When IrSn2 on AlGaN2(10-10) is calculated with r2SCAN, the interface energy per unit area is 1.86 J m⁻². When CsCeTeSe (P-3m1) is calculated with r2SCAN+rVV10, the Te 5s-band center vs. VBM (occupied states) is -10.66 eV, the 5p orbital population per Te atom (occupied states) is 4.8, the Te 5p-band center vs. VBM (occupied states) is -2.14 eV, the 4p orbital population per Se atom (occupied states) is 4.8 and the Se 4p-band center vs. VBM (occupied states) is -2.57 eV. When the hydrogen–magnesium complex (H_i–Mg_Al) in rhombohedral perovskite AlLaO3 is calculated with HSE06 (remark: a level of Mg_Al–H_i may be missing), the binding energy Eb (positive = bound) for EF at the VBM is 0.05 eV, the binding energy Eb (positive = bound) for EF at midgap is 0.40 eV and the binding energy Eb (positive = bound) for EF at the CBM is 0.09 eV. We ran r2SCAN with spin–orbit coupling on Nb2Ni3Si (R-3m) and found that its m_orb(Nb) for M ∥ c is -0.003 Bohr magnetons and its Nb orbital moment for magnetization along the a axis is -0.004 Bohr magnetons. We ran r2SCAN with HSE06 band edges on Sb on Ge's site in MgGeO3 (Pbca) (site 8c at 0.04 0.73 0.65, in the growth that favours it most) and found that its energy of defect formation with the Fermi level at the gap centre is 1.27 eV. We ran GW (G₀W₀@r2SCAN) on Cu2ZnGeSe2S2 (Pmn21) and found that its theoretical smallest direct gap is 1.46 eV, its theoretical E_gap with SO coupling is 1.46 eV and its theoretical spin-orbit-corrected direct band-gap energy is 1.46 eV. As measured, Cu2ZnGeSe2S2 (alloy, I-4) has a band gap of 1.69 eV (film, external quantum efficiency edge). When the 197Au Mössbauer spectrum of AuMnSb2 (Pm) is calculated with r2SCAN, the QS(Au) is -0.32 mm/s, the EFG Vzz (Au) is -2.97 ×10²¹ V/m² and the ηQ(Au) is 0.17. When the 197Au Mössbauer spectrum of AuBeCsS2 (Cmme) is calculated with r2SCAN+rVV10, the QS(Au) is -5.24 mm/s, the EFG Vzz (Au) is -43.6 ×10²¹ V/m² and the ηQ(Au) is 0.92. We ran r2SCAN on CoGe2Hf2 (C2/m) and found that its elastic tensor component C46 is 4.1 GPa. When HfFe2P2 (P-3m1) is calculated with r2SCAN with spin–orbit coupling, the magnetocrystalline anisotropy coefficient is 0.19 MJ/m³ and the magnetocrystalline anisotropy (MCA) is 0.044 meV per magnetic atom. We ran r2SCAN with spin–orbit coupling on BaRhSbO6 (P312) and found that its m_orb(Rh) for M ∥ c is 0.013 Bohr magnetons and its m_orb(O) for M ∥ c is 0.006 Bohr magnetons. We ran r2SCAN on a substitutionally disordered alloy of (GdxY1−x)2WO6 (x = 0.375) (P212121) and found that its net spin moment ms is 0.00 Bohr magnetons per atom.